Computed values

hexagonal BiSeBr (#186) | DD-r²SCANH | computed band-gap energy 2.18 eV [expt.: BiSeBr (Pnma): optical gap 1.54 eV (light polarised E perpendicular to c)]
tetragonal Ga₅PAs₂Sb₂ (#119) | HSE06 hybrid DFT | computed band-gap energy 0.84 eV
CsMnBr3 (Pm-3m) | HSE06 hybrid DFT | computed band-gap energy 4.02 eV
TeAsBr (C2/m) | evGW0@r²SCAN | computed band-gap energy 1.05 eV
V4MnMo3 (P4/mmm), P4/mmm order with 50% unlike pairs | r²SCAN-L | computed band-gap energy 0.00 eV
trigonal PtSnTiSe₆ (#156) | rev-vdW-DF2 | computed band-gap energy 0.00 eV
triclinic C₁₈H₄Cl₄As₄S₄ (#2), uniaxially strained by +1.5% along [001] | HSE06+D3(BJ) | computed band-gap energy 1.48 eV
orthorhombic MgLi₂Br₄ (#65) | DFT-LDA | computed band-gap energy 4.61 eV
trigonal ZnHg₅STe₅ (#156) | DFT-LDA | computed band-gap energy 0.00 eV
monoclinic MgPbAsO₄F (#15), constrained to the CaMgAsO₄F lattice | GGA-PBEsol | computed band-gap energy 3.24 eV
Mg3Be2Se2Te3 (Imm2) | HSE06 hybrid DFT | computed band-gap energy 2.86 eV
monoclinic Cd₃SbBr₃ (#6), constrained to the Cd₃SbI₃ lattice | GGA-PBEsol | computed band-gap energy 0.39 eV
rhombohedral Co₃PdGeSi₃ (#146), 20 GPa | HSE06 hybrid DFT | computed band-gap energy 0.00 eV
rhombohedral Zn₂Hg₂MgTe₅ (#160), R3m-ordered, unlike-pair fraction 43% | r2SCAN meta-GGA | computed band-gap energy 0.64 eV
cubic Mo₅MgSe₈ (#216) | HSE06 hybrid DFT | computed band-gap energy 0.78 eV
monoclinic SnPb₇S₆Se₂ (#12) | CAM-B3LYP | computed band-gap energy 3.01 eV
hexagonal SrKCO₃F (#187), -2% equibiaxial strain in (0001) | HSE06@PBE | computed band-gap energy 6.06 eV [expt.: unstrained SrKCO3F (P-6m2): optical gap 6.36 eV (single crystal, UV transmission cut-off wavelength)]
monoclinic PdHF₆ (#12) | rMS-RPBEl | computed band-gap energy 0.00 eV
tetragonal TaHf₄N₄ (#87) | r²SCAN+SOC | computed band-gap energy 0.00 eV
orthorhombic Cr₃WNb₄N₄ (#38), uniaxially strained by +0.5% along [100] | HSE06 hybrid DFT | computed band-gap energy 0.00 eV
CrIr (P4/mmm) | HSE06 hybrid DFT | computed band-gap energy 0.00 eV
trigonal Sn₃Nb₂SSe₉ (#156) | PBEsol+DMFT | computed band-gap energy 0.00 eV
Sr4Ag6AlGa (Fmm2) | r²SCAN+SOC | computed band-gap energy 0.00 eV
Ni2SiO4 (Fd-3m), at 5 GPa | GGA-PBEsol | computed band-gap energy 0.79 eV